compound, space group, theory, net magnetic moment [μB per atom], expt.
Mn₃GaC (manganese gallium carbide), No. 221, r2SCAN meta-GGA, 0.0, "saturation moment per atom 0.6622 μB (powder, in a saturating field, 4.2 K, high-field magnetisation)"
CaCd₂In₂P₄ (calcium cadmium indium phosphide), No. 164, r2SCAN meta-GGA, 0.0, -
SrThAs2, I41/amd, r2SCAN meta-GGA, 0.0, -
Ta-Zn compound Ta₅Zn₁₈, No. 164, r2SCAN meta-GGA, 0.0, -
As3PS3, Pnma, r2SCAN+D4, 0.0, -
ScAl₃N₄ (scandium aluminum nitride), No. 6, r2SCAN meta-GGA, 0.0, -
KAgLa₂Se₄ (potassium silver lanthanum selenide), No. 74, r2SCAN meta-GGA, 0.0, -
Lu₃NiAl₃Ge₂ (lutetium nickel aluminum germanide), No. 189, r2SCAN meta-GGA, 0.0, -